{"compound": "ordered FeGe0.25Si0.75", "space_group": "R3, #146", "method": "DFT-LDA", "remark": "doubtful: the gap is so narrow that the bands may be crossed or inverted", "calculated smallest direct gap [eV]": 0.119}
{"compound": "Li2BiNbO6", "space_group": "R-3", "system": "at 2 GPa", "method": "GGA-PBE", "calculated smallest direct gap [eV]": 1.637}
{"compound": "ordered SnGe1.5Si0.5N4", "space_group": "Pm, #6", "method": "GLLB-SC", "calculated smallest direct gap [eV]": 2.537}
{"compound": "w-BN", "space_group": "P6_3mc, #186", "system": "+2% uniaxial strain along [0001]", "method": "PBE0+D4", "calculated smallest direct gap [eV]": 10.30, "experimental value": "BN (hexagonal (h-BN), P63/mmc): smallest direct gap 6.4 eV (film, 300 K, photocurrent spectroscopy)"}
{"compound": "Si2GeO6", "space_group": "C2", "system": "+0.75% biaxial strain in the (001) plane", "method": "HSE06@PBE", "calculated smallest direct gap [eV]": 6.629}
{"compound": "ordered Hf0.5Ti0.5O2", "space_group": "P-42_1m, #113", "system": "-1% uniaxial strain along [100]", "method": "B3LYP", "calculated smallest direct gap [eV]": 4.202}
{"compound": "As2Ga3P", "space_group": "Cm, #8", "system": "-2.4% uniaxial strain along [001]", "method": "HSE06@PBE", "calculated smallest direct gap [eV]": 1.364}
{"compound": "NaOTl", "space_group": "P6_3mc, #186", "system": "+0.5% biaxial strain in the (0001) plane", "method": "DFT-LDA", "calculated smallest direct gap [eV]": 1.467}
{"compound": "α-AlLiO2", "system": "+2.4% biaxial strain in the (0001) plane, other dimensions held", "method": "HSE", "calculated smallest direct gap [eV]": 7.730}
{"compound": "O6PbSrZr2", "space_group": "Pmm2, #25", "system": "+1.5% uniaxial strain along [010]", "method": "HSE06@PBE", "calculated smallest direct gap [eV]": 4.903}
{"compound": "corundum-type Mg4O9Ta2", "method": "r²SCAN", "calculated smallest direct gap [eV]": 4.792}
{"compound": "ordered PbS0.5Se0.5", "space_group": "Pmm2, #25", "method": "HSE", "remark": "doubtful: the step to a band edge, which was taken from another method's bands, may not hold here", "calculated smallest direct gap [eV]": 0.987, "experimental value": "PbS0.5Se0.5 (alloy, Fm-3m): band gap 0.33 eV (300 K)"}
{"compound": "InN3ScY", "space_group": "P3m1, #156", "method": "GW (G0W0 from LDA)", "calculated smallest direct gap [eV]": 3.040}
{"compound": "CuSbS2", "space_group": "Pnma", "system": "-0.5% uniaxial strain along [001]", "method": "HSE", "calculated smallest direct gap [eV]": 1.780, "experimental value": "unstrained CuSbS2 (orthorhombic chalcostibite, Pnma): smallest direct gap 1.41 eV (powder, UV-VIS-NIR diffuse reflectance)"}
{"compound": "arsenopyrite (AsFeS)", "system": "-0.75% biaxial strain in the (001) plane", "method": "HSE", "calculated smallest direct gap [eV]": 1.746, "experimental value": "unstrained AsFeS (P21/c): band gap 0.78 eV"}
{"compound": "4H-CSi", "space_group": "P6_3mc, #186", "system": "+1.2% biaxial strain in the (0001) plane", "method": "GFN1-xTB (tight binding)", "calculated smallest direct gap [eV]": 3.134, "experimental value": "unstrained CSi (3C, F-43m): smallest direct gap 5.8 eV (X5v-X1c critical point transition, assigned with band calculation, reflectivity)"}
{"compound": "anatase O2Ti", "space_group": "I4_1/amd, #141", "system": "-3% biaxial strain in the (110) plane, other dimensions held", "method": "r2SCAN+rVV10", "calculated smallest direct gap [eV]": 2.883, "experimental value": "unstrained O2Ti (anatase, I41/amd): smallest direct gap 3.5 eV"}
{"compound": "hexagonal perovskite Cl3CsMg", "system": "+1.5% uniaxial strain along [0001]", "method": "r2SCAN+rVV10", "calculated smallest direct gap [eV]": 6.102, "experimental value": "unstrained Cl3CsMg (P63/mmc): band gap 8.5 eV"}
{"compound": "orthorhombic BaI2", "method": "r²SCAN", "calculated smallest direct gap [eV]": 3.718}
{"compound": "In3GaO6", "space_group": "R3", "system": "+2.4% uniaxial strain along [0001]", "method": "HSE06@PBE", "calculated smallest direct gap [eV]": 2.626}
{"compound": "ordered In0.5Ga0.5N", "space_group": "P3m1, #156", "method": "GW (G0W0 from PBE)", "calculated smallest direct gap [eV]": 0.981, "experimental value": "In0.5Ga0.5N (alloy, wurtzite, P63mc): band gap 1.75 eV (film, 295 K, optical absorption)"}
{"compound": "rutile MgF2", "space_group": "P42/mnm", "system": "+1.6% biaxial strain in the (001) plane, other dimensions held", "method": "WC", "calculated smallest direct gap [eV]": 6.596, "experimental value": "unstrained MgF2 (P42/mnm): band gap 12.2 eV"}
{"compound": "ordered Ge0.5Si0.5O2", "space_group": "Cmmm, #65", "system": "-1.2% uniaxial strain along [100]", "method": "GW (G0W0 from PBE)", "calculated smallest direct gap [eV]": 5.134}
{"compound": "delafossite AgInO2", "method": "r²SCAN", "calculated smallest direct gap [eV]": 1.488, "experimental value": "smallest direct gap 3.0 eV (3-layer polytype, powder, diffuse reflectance)"}
{"compound": "ordered Ba0.5Sr0.5ZrO3", "space_group": "Amm2, #38", "method": "PBE0@PBE", "calculated smallest direct gap [eV]": 6.161}
{"compound": "O5Ta2", "space_group": "Cmmm, #65", "method": "HSE06@PBE", "calculated smallest direct gap [eV]": 4.548, "experimental value": "O5Ta2 (Amm2): band gap 4.0 eV (powder, diffuse reflectance)"}
{"compound": "MoSeTe", "space_group": "P-6m2, #187", "method": "GGA-PBEsol", "calculated smallest direct gap [eV]": 0.661}
{"compound": "In3P2As", "space_group": "Cc", "system": "+1% uniaxial strain along [001], other dimensions held", "method": "PBE0@PBE", "calculated smallest direct gap [eV]": 1.516}
{"compound": "alpha-CsPbI3", "space_group": "Pm-3m", "system": "at 1 GPa", "method": "PW91", "calculated smallest direct gap [eV]": 1.254}
{"compound": "O5SnW", "space_group": "Pm, #6", "system": "+0.75% biaxial strain in the (001) plane", "method": "HSE06@PBE", "calculated smallest direct gap [eV]": 2.647}
{"compound": "AlB3N4", "space_group": "P-4m2, #115", "method": "DFT-LDA", "calculated smallest direct gap [eV]": 3.367}
{"compound": "monoclinic HfO2", "space_group": "P21/c", "method": "GGA-PBE", "calculated smallest direct gap [eV]": 4.112, "experimental value": "smallest direct gap 5.61 eV (monoclinic, powder, 300 K, diffuse reflectance)"}